Q: What does r²SCAN+rVV10 give for monoclinic Sr3La4Se8 (space group C2/m, no. 12)?
A: The mean atomic volume is 30.8 Å³/atom.

Task: estimate the r2SCAN meta-GGA result for orthorhombic Hf3Ni (space group Cmcm, no. 63).
Answer: mean atomic volume 19.2 Å³/atom

Task: estimate the r2SCAN meta-GGA result for tetragonal CeCoPH (space group P4/nmm, no. 129).
Answer: mean atomic volume 14.3 Å³/atom

Task: estimate the r²SCAN+U result for Sr2CoNpO6 (space group P21/c).
Answer: mean atomic volume 13.6 Å³/atom

Task: estimate the r²SCAN+rVV10 result for triclinic C12H16Cl2N2Si (space group P-1, no. 2).
Answer: mean atomic volume 9.8 Å³/atom
As measured, it has a volume of 10.39 Å³/atom (173 K, diffraction).

Q: What does r2SCAN meta-GGA give for Ca2Ag5Zn5 (space group Pmmm)?
A: The mean atomic volume is 18.8 Å³/atom.

Task: estimate the r2SCAN meta-GGA result for orthorhombic MnAu3Al (space group Cmcm, no. 63).
Answer: mean atomic volume 16.4 Å³/atom

Task: estimate the r²SCAN+rVV10 result for monoclinic Li2CePaTe4 (space group P2/m, no. 10).
Answer: mean atomic volume 29.9 Å³/atom

Task: estimate the r2SCAN meta-GGA result for trigonal Sr3YTi2O9 (space group P-3m1, no. 164).
Answer: mean atomic volume 13.5 Å³/atom

Task: estimate the r2SCAN meta-GGA result for orthorhombic YMg4Ag (space group Pmma, no. 51).
Answer: mean atomic volume 23.2 Å³/atom

Task: estimate the r²SCAN+U result for MgMn3CrO8 (space group C2/m).
Answer: mean atomic volume 10.7 Å³/atom

Q: What does r2SCAN meta-GGA give for LaPtCuGe2 (space group P4/nmm)?
A: The mean atomic volume is 18.9 Å³/atom.